- half-Heusler SnInLi: MACE-MPA-0 (machine-learned potential) volume 25.8 Å³/atom; vs measured: volume = 24.80 Å³/atom (diffraction)
- Mg2AsP7 (space group P1, triclinic), -1% uniaxial strain along [001]: PBEsol volume 19.7 Å³/atom
- TaGeNi12Ga2 (space group I4/mmm), -4.5% biaxial strain in the (001) plane: r2SCAN volume 10.9 Å³/atom
- GaY2CdO (space group P4/mmm, tetragonal): LDA volume 19.2 Å³/atom
- CSe2 (space group P4_2/mnm, tetragonal), at 3 GPa: rev-vdW-DF2 volume 24.2 Å³/atom
- Ga5RuU (space group P4/mmm, tetragonal): HSE06 (remark: not the ground state; doubtful) volume 18.2 Å³/atom
- C6H2B2Cl2O4 (space group P-1, triclinic): r2SCAN+D4 volume 12.8 Å³/atom; vs measured: volume = 13.04 Å³/atom (100 K, diffraction)
- AuAg2Pt3Mg6Ba3 (space group Fmm2, orthorhombic), -3% biaxial strain in the (010) plane: r2SCAN volume 23.6 Å³/atom
- ZnNiCoO4 (space group Imma, orthorhombic), at 2.5 GPa: PET-OMat-S (machine-learned potential) volume 9.9 Å³/atom
- Sn2Ge2SeSTe2 (space group Pm, monoclinic), at 3 GPa: HSE06 volume 25.3 Å³/atom
- Ag3RhLa4 (space group Pmm2, orthorhombic): r2SCAN volume 27.6 Å³/atom
- Al2NiPt (space group Fm-3m, cubic): SevenNet-0 (machine-learned potential) volume 13.4 Å³/atom
- NiFe2B (space group Pnma, orthorhombic): PBEsol volume 9.3 Å³/atom
- ZnCu2Al2Se6 (space group P1): r2SCAN volume 22.9 Å³/atom
- MgCd3O4 (space group Cmmm), Cmmm order: SevenNet-0 (machine-learned potential) volume 12.8 Å³/atom
- LaY2B6 (space group R-3m), +2% biaxial strain in the (0001) plane: PET-OMat-S (machine-learned potential) volume 13.1 Å³/atom